Simulation summary

formula & space group & system & method & remark & result & experimental value \\
\hline
HfVS₄ (hafnium vanadium sulfide) & - & 2D slab, uniaxial strain εyy = -0.8%, y in-plane and ⊥ shortest lattice vector & SevenNet-l3i5 (machine-learned potential) & - & E(ε) − E(0) 0.341 meV/atom; in-plane uniaxial stress (+ tensile, − compressive) -0.397 N/m & - \\
tetragonal Au & I4/mmm & - & PET-OMat-S (machine-learned potential) & - & elastic stiffness constant C44 36.42 GPa; Poisson's ratio from the Hill-averaged bulk and shear moduli 0.454 & Au (Fm-3m): Poisson's ratio = 0.41 (polycrystalline average) \\
tetragonal LiAgIn₂S₄ (lithium silver indium sulfide) & I4̄ & - & PET-OMAD-S (machine-learned potential) & - & formation enthalpy -0.69 eV per atom & - \\
cuprite Cu₂O & - & - & PBEsol & - & effective mass of electrons 0.94 mₑ & electron mass = 0.96 m_e \\
HgCuAl2O4 & P-6m2 & - & SevenNet-l3i5 (machine-learned potential) & - & average volume per atom 11.6 Å3/atom & - \\
cubic KHgI₃ (potassium mercury iodide) & Pm3̄m & - & PBEsol & - & average volume per atom 41.0 Å3/atom & KHgI3 (Pna21): volume = 46.80 Å³/atom (diffraction) \\
tetragonal Ba₂AsTaO₆ & P4/mmm & - & LDA & - & electronic DOS in a window of about ±0.2 eV centered on the Fermi energy 0.053 states/eV per atom & - \\
B1 YN & - & - & PBE & without LO-TO splitting & top zone-centre optical mode 175 cm^-1 & - \\
tetragonal AuCu₂AsSe₄ & P4̄2m & at the lattice parameters of AuCu₂AsS₄ & PBE & - & electronic DOS in a window of about ±0.2 eV centered on the Fermi energy 0.350 states/eV per atom & - \\
InGa2As2Sb & P3m1 & - & PBEsol & - & cell parameter a 4.201 Å; cell parameter along the c axis 10.41 Å; ρ 5.489 g/cc; average nearest-neighbour interatomic distance 2.543 Å; shortest Ga–neighbor distance in the first coordination shell 2.467 Å; maximum first-shell Ga–neighbour separation r_max 2.645 Å & - \\
tetragonal Sr₂TiSnO₆ (strontium titanium tin oxide) & P4/mmm & under an applied pressure of 16 GPa & PBEsol & - & calculated band gap 3.26 eV & - \\
wurtzite InAs & - & -4.5% equibiaxial strain in (0001) & r²SCAN+D4 & - & average volume per atom 26.4 Å3/atom & unstrained InAs (F-43m): volume = 27.79 Å³/atom (diffraction) \\
trigonal Y-Ag-Mg-Sn compound Y₂Ag₂MgSn & P3m1 & - & revPBE & - & average volume per atom 24.7 Å3/atom & - \\
orthorhombic VTaO₄ (vanadium tantalum oxide) & Cmmm & - & PET-OMat-S (machine-learned potential) & - & average volume per atom 11.5 Å3/atom & - \\
monoclinic Pb₆SeTe₅ & C2/m & - & PBE & - & formation enthalpy -0.43 eV per atom & - \\
TiZrCN & P4/mmm & +3% uniaxial strain along [100], other dimensions held & PBEsol & - & electronic DOS in a window of about ±0.2 eV centered on the Fermi energy 0.331 states/eV per atom; average Fermi velocity 6.113 10⁵ m/s; E(ε) − E(0) 13.67 meV/atom; uniaxial stress (tension positive) 12.94 GPa & - \\
PtIr2NiSi4 & Pm & - & PBE & - & ρ 10.90 g/cc; average nearest-neighbour interatomic distance 2.395 Å; cell parameter a 5.367 Å; unit-cell parameter b 3.524 Å; cell parameter along the c axis 6.044 Å; β (conventional cell) 90.43 deg & - \\
rhombohedral ScAlGa₂O₆ (scandium aluminum gallium oxide) & R3 & - & LDA & - & effective mass of electrons 0.39 mₑ & - \\
trigonal Pd-Ag-Sn compound Pd₂AgSn₂ & P3m1 & - & PBEsol & - & electronic DOS in a window of about ±0.2 eV centered on the Fermi energy 0.327 states/eV per atom & - \\
monoclinic ordered Hf₀.₅Zr₀.₅Se₂ & Pc & - & PBEsol & - & formation enthalpy -1.25 eV per atom & - \\
hexagonal TaNbCN & P6̄m2 & -2% equibiaxial strain in (0001) & PBE & - & electronic DOS in a window of about ±0.2 eV centered on the Fermi energy 0.461 states/eV per atom & - \\
zinc-blende InP & F-43m & - & GW (G₀W₀@PBE) & - & calculated band gap 1.12 eV & band gap = 1.42 eV \\
rhombohedral HfWCSn & R3m & - & LDA & - & calculated band gap 0.00 eV & - \\
gray tin (Sn) & - & - & vdW-DF-cx & - & calculated band gap 0.00 eV & band gap = 0.0 eV (α, 0 K) \\
orthorhombic ordered Sc₀.₈In₀.₂N & Immm & - & HSE03 & - & calculated band gap 1.48 eV & - \\
orthorhombic TiZr₂NbSi₄ (titanium zirconium niobium silicide) & Pmm2 & - & LAK & - & electronic DOS in a window of about ±0.2 eV centered on the Fermi energy 0.497 states/eV per atom & - \\
rhombohedral ScIn₂GaO₆ (scandium indium gallium oxide) & R3 & +2.4% equibiaxial strain in (0001) & PBE & - & strain perpendicular to the (0001) plane -2.063 % & - \\
monoclinic IrV₃O₈ (iridium vanadium oxide) & C2/m & - & r2SCAN & - & ⟨d⟩ from the Ir site to its 6 NNs 1.994 Å & - \\
gamma-TeO₂ & - & -0.75% equibiaxial strain in (001) & PBE+D3 & - & calculated Eg (direct) 3.028 eV & unstrained TeO2 (alpha-TeO2 (paratellurite), P41212): smallest direct gap = 3.79 eV (powder, diffuse reflectance spectroscopy) \\
HfVN2 & P-6m2 & - & PET-OMat-S (machine-learned potential) & without LO-TO splitting & top zone-centre optical mode 664 cm^-1 & - \\
SnAs2Se2Te2 & - & sheet, on the lattice of SnSb2Se2Te2 & r2SCAN & doubtful & E_vac − EF 4.98 eV & - \\
hexagonal BaAgAs (barium silver arsenide) & P6₃/mmc & -0.75% uniaxial deformation along [0001] & SevenNet-l3i5+D3(BJ) (machine-learned potential) & - & average volume per atom 27.2 Å3/atom & unstrained BaAgAs (P63/mmc): volume = 27.32 Å³/atom (diffraction) \\